Simulation summary

We ran DFT-r2SCAN on TiSb (titanium monoantimonide) (Fm-3m, #225) and found that its E_form is -0.4 eV/atom. When TiSb (P63/mmc) is measured, the formation enthalpy is -127 kJ/mol (give or take 0.025, at 298 K, by direct synthesis calorimetry).
We ran DFT-r2SCAN on B3Pt4 (C2/c, #15) (remark: doubtful: it includes the strain energy of another functional's geometry) and found that its E_form is -0.1 eV/atom.
We ran DFT-PBE on Bi2NiO8Sn (C2/m, #12) and found that its E_form is -0.9 eV/atom.
When CO6Si2 (C2, #5) is calculated with DFT-r2SCAN, the E_form is -2.3 eV/atom.
We ran PET-MAD-S 1.6 (machine-learned potential) on Hg3Mg2STe4 (Cm, #8) and found that its E_form is -0.6 eV/atom.
When BaCaAl8 (Cmmm) is calculated with DFT-r2SCAN (remark: doubtful: it includes the strain energy of another functional's geometry), the E_form is -0.2 eV/atom.
When ZrHfTi2O8 (P-1) is calculated with DFT-PBE, the E_form is -3.2 eV/atom.
We ran DFT-PBE on β-germanium(IV) nitride (starting from the P63 structure) (remark: doubtful: it includes the strain energy of another functional's geometry) and found that its E_form is 0.0 eV/atom. In the lab, Ge3N4 (phase not stated) shows a formation enthalpy of -15.7 kcal/mol (298 K).
When NiAs-type nickel monotelluride (P6_3/mmc, #194) is calculated with DFT-PBE (remark: doubtful: it includes the strain energy of another functional's geometry), the E_form is 0.0 eV/atom. Measurements on it find a formation enthalpy of -38 kJ/mol, or -0.197 eV/atom (298 K).
We ran DFT (LDA) on montroydite (mercury oxide) and found that its E_form is -0.7 eV/atom. In the lab, it shows a formation enthalpy of -21.71 kcal/mol, or -0.4707 eV/atom (montroydite, red form).
We ran r2SCAN+rVV10 on NNbTa (P4/nmm, #129) (remark: doubtful: it includes the strain energy of another functional's geometry) and found that its E_form is -0.9 eV/atom.
We ran DFT (LDA) on Cd2O4SnZn (Pmm2, #25) and found that its E_form is -1.2 eV/atom.